## α-quartz GeO2 [P3121]
DFT (LDA) results
remark: without LO-TO splitting
top optical phonon: 914 cm⁻¹
measured: highest zone-centre phonon 960 cm⁻¹ (Raman)

## wurtzite gallium arsenide [P6$_{3}$mc], +1.5% isotropic strain within the (0001) plane
PET-OMAD-S (machine-learned potential) results
remark: without LO-TO splitting
top optical phonon: 247 cm⁻¹
measured: GaAs (P63mc): highest zone-centre phonon 267 cm⁻¹ (nanostructure, Raman scattering at room temperature)

## BiSbO$_{2}$Se$_{2}$ [Cmmm]
MACE-MPA-0 (machine-learned potential) results
remark: doubtful: it relaxed to a cell whose proportions differ from the given one's by over 8%; without LO-TO splitting
top optical phonon: 466 cm⁻¹

## Ti$_{3}$VSi$_{2}$Ge$_{2}$ [Pmmm], P = 12 GPa
DFT-PBE results
remark: without LO-TO splitting
top optical phonon: 390 cm⁻¹

## GaAlAs2 [P3m1], -2% biaxial strain in the (0001) plane
SevenNet-0+D3(BJ) (machine-learned potential) results
remark: without LO-TO splitting
top optical phonon: 313 cm⁻¹

## TiSiC$_{2}$ [P3m1], under uniaxial strain of +1% in the [0001] direction, other dimensions fixed
DFT-PBEsol results
remark: without LO-TO splitting
top optical phonon: 715 cm⁻¹

## Cd$_{2}$GaTaAs$_{4}$ [Pmm2]
DFT-r2SCAN results
remark: without LO-TO splitting
top optical phonon: 259 cm⁻¹

## BaSc$_{2}$HfO$_{6}$ [P4/mmm]
MACE-MPA-0 (machine-learned potential) results
remark: without LO-TO splitting
top optical phonon: 848 cm⁻¹

## Co2PtNiSi4 [Pm]
MACE-MPA-0 (machine-learned potential) results
remark: without LO-TO splitting
top optical phonon: 391 cm⁻¹

## Mg3ZnO4 [Cmmm]
PBEsol+D3(BJ) results
remark: without LO-TO splitting
top optical phonon: 570 cm⁻¹

## fluorite-type titanium hydride, -1.5% isotropic strain within the (110) plane
PET-OMat-S (machine-learned potential) results
remark: without LO-TO splitting
top optical phonon: 1300 cm⁻¹

## Sc$_{8}$InGaN$_{10}$ [P$\bar{1}$]
MACE-MPA-0 (machine-learned potential) results
remark: without LO-TO splitting
top optical phonon: 616 cm⁻¹

## tin diselenide, nanosheet, biaxial strain ε$_{∥}$ = +1.5%
DFT-PBE results
remark: without LO-TO splitting
top optical phonon: 245 cm⁻¹

## RuNbN$_{2}$ [R$\bar{3}$m]
MACE-MPA-0 (machine-learned potential) results
remark: without LO-TO splitting
top optical phonon: 371 cm⁻¹

## trigonal tellurium [P3$_{2}$21], uniaxially strained by +1.6% along [11$\bar{2}$0]
PET-OMAD-S+D3(BJ) (machine-learned potential) results
remark: doubtful; without LO-TO splitting
top optical phonon: 107 cm⁻¹
measured: unstrained Te (P3221): highest zone-centre phonon 141 cm⁻¹ (Raman at room temperature)

## In$_{2}$GaN$_{2}$As [Imm2]
DFT-PBEsol results
remark: without LO-TO splitting
top optical phonon: 560 cm⁻¹

## rock-salt sodium bromide [Fm$\bar{3}$m]
DFT-PBE results
remark: without LO-TO splitting
top optical phonon: 120 cm⁻¹
measured: NaBr (Fm-3m): highest zone-centre phonon 135 cm⁻¹ (film, far-infrared transmission)

## Ti$_{2}$AlN$_{3}$ [P6$_{3}$mc], fixed In$_{2}$AlN$_{3}$ cell
DFT-PBE results
remark: without LO-TO splitting
top optical phonon: 528 cm⁻¹

## TiSi$_{3}$C$_{4}$ [P3m1]
MACE-MPA-0 (machine-learned potential) results
remark: without LO-TO splitting
top optical phonon: 845 cm⁻¹

## Zn$_{2}$GeGa$_{5}$ [P3m1]
PET-MAD-S 1.6 (machine-learned potential) results
remark: without LO-TO splitting
top optical phonon: 249 cm⁻¹

## InNa3S2 [Pmmm]
DFT-r2SCAN results
remark: without LO-TO splitting
top optical phonon: 337 cm⁻¹

## tetragonal perovskite lead titanate, uniaxially strained by -1.6% along [110]
DFT-PBEsol results
remark: without LO-TO splitting
top optical phonon: 694 cm⁻¹
measured: unstrained PbTiO3 (tetragonal, P4mm): highest zone-centre phonon 794 cm⁻¹ (single crystal, A1(LO3) mode, Raman)

## CdZn$_{3}$S$_{2}$Se$_{2}$ [P3m1], P = 6 GPa
DFT-PBE results
remark: without LO-TO splitting
top optical phonon: 338 cm⁻¹

## silicon diselenide [Ibam], fixed SiS$_{2}$ cell
PBE+D3(BJ) results
remark: without LO-TO splitting
top optical phonon: 512 cm⁻¹
measured: unstrained SiSe2 (bulk chain structure of edge-sharing tetrahedra, Ibam): highest zone-centre phonon 515 cm⁻¹ (Raman)